First-principles data

rMS-RPBEl predicts that GaAl3PBi3 (Cm) has a volume of 29 Å³ per atom.
PET-MAD-S 1.6 (machine-learned potential) gives orthorhombic HfZn5 (Cmmm, #65) a volume of 15 Å³ per atom.
r2SCAN predicts that SrAl2Te4 (I422) has a volume of 34 Å³ per atom.
r2SCAN+SOC predicts that HgMg3S2Te2 (P3m1) has a volume of 28 Å³ per atom.
B1WC gives orthorhombic In2AlBAs4 (Amm2, #38) (at 2 GPa) a volume of 22 Å³ per atom.
r2SCAN gives tetragonal BaPb3O4 (I4mm, #107) (uniaxially strained by +0.75% along [100]) a volume of 21 Å³ per atom.
SOGGA11 gives CaAlGaSe4 (Ama2) a volume of 26 Å³ per atom.
r2SCAN+SOC gives GeS2 (Fdd2) a volume of 28 Å³ per atom. Experimentally, it has a volume of 24.82 Å³/atom (diffraction).
LDA gives tetragonal MgHfZrPd (P4mm, #99) a volume of 19 Å³ per atom.
GFN1-xTB (tight binding) gives trigonal TiMoSSe3 (P3m1, #156) (remark: doubtful: it relaxed to a cell whose proportions differ from the given one's by over 8%) a volume of 19 Å³ per atom.
r2SCAN+SOC predicts that orthorhombic In2PdClBr3 (Amm2, #38) has a volume of 33 Å³ per atom.
HSE06 gives cubic MnFe2Si (Fm-3m, #225) (uniaxially strained by -0.75% along [001]) (remark: doubtful) a volume of 13 Å³ per atom. In the lab, unstrained MnFe2Si (Fm-3m) shows a volume of 10.92 Å³/atom (diffraction).
optB88-vdW predicts that rhombohedral Au2SnSb (R-3m, #166) (+1.5% (11-20) biaxial strain) has a volume of 25 Å³ per atom.
SevenNet-l3i5 (machine-learned potential) predicts that triclinic Ni5Ge (P-1, #2) has a volume of 11 Å³ per atom.
r2SCAN gives MgCdZnTe3 (P2) a volume of 29 Å³ per atom.
vdW-DF3-opt2 gives tetragonal InTi2Mo (P4/mmm, #123) a volume of 17 Å³ per atom.
r2SCAN predicts that tetragonal ordered NaIn0.5Al0.5Se2 (I-4, #82) has a volume of 28 Å³ per atom.
MACE-MPA-0 (machine-learned potential) predicts that Zr3HfSi4 (Pm) has a volume of 17 Å³ per atom.
LDA predicts that monoclinic ordered NbAs0.5P0.5 (Cm, #8) has a volume of 16 Å³ per atom.
LDA predicts that tetragonal HgInAt4 (I-4, #82) has a volume of 43 Å³ per atom.
SevenNet-0 (machine-learned potential) gives tetragonal TiCoSi (P4/nmm, #129) (remark: doubtful: it relaxed to a cell whose proportions differ from the given one's by over 8%) a volume of 13 Å³ per atom.
rVV10 predicts that monoclinic GeIBr (C2/m, #12) has a volume of 34 Å³ per atom.
r2SCAN+D3(BJ) gives trigonal TaVCSe2 (P3m1, #156) a volume of 16 Å³ per atom.
LDA predicts that orthorhombic Mg2ZnIn (Cmmm, #65) has a volume of 19 Å³ per atom.